Simulation summary

* Sn3GeS2Se6 [P3m1]: HSE12 theoretical band gap 0.8 eV
* SnHgS2 [P-3m1]: DFT-LDA (remark: doubtful: the gap is so narrow that the bands may be crossed or inverted) theoretical band gap 0.1 eV
* ordered CdS0.75Se0.25 [Amm2]: HSE06 hybrid DFT theoretical band gap 1.8 eV
* Sc2In2Ga3N7 [R3m], in the Sc2In2Al3N7 lattice: r2SCAN meta-GGA theoretical band gap 1.3 eV
* CoNiZnGe [I-4m2]: HSE12s theoretical band gap 0.0 eV
* Hf2Mn3Ir [R-3m], -3% (11-20) biaxial strain: HSE06 hybrid DFT (remark: not the ground state) theoretical band gap 0.0 eV
* β-NaFeO2-type zinc germanium nitride, ε_[100] = +1%, uniaxial: r2SCAN meta-GGA theoretical band gap 2.3 eV; vs measured: unstrained ZnGeN2 (Pna21): band gap = 3.42 eV (powder)
* ZrPdSn [F-43m], +1% (111) biaxial strain: GW (G₀W₀@PBEsol) theoretical band gap 0.6 eV
* BaSr3O3 [R3m]: evGW0@r2SCAN theoretical band gap 0.9 eV
* 2H-WSe2 [P63/mmc], +2.4% shear strain between [11-20] and [1-100]: HISS theoretical band gap 1.6 eV; vs measured: unstrained WSe2 (P63/mmc): band gap = 1.2 eV (indirect)
* Ba3SrO4 [Pm-3m], +4.5% shear strain between [110] and [001]: r2SCAN meta-GGA theoretical band gap 2.5 eV
* CaCo2SiGe [I4mm]: HSE06 hybrid DFT theoretical band gap 0.0 eV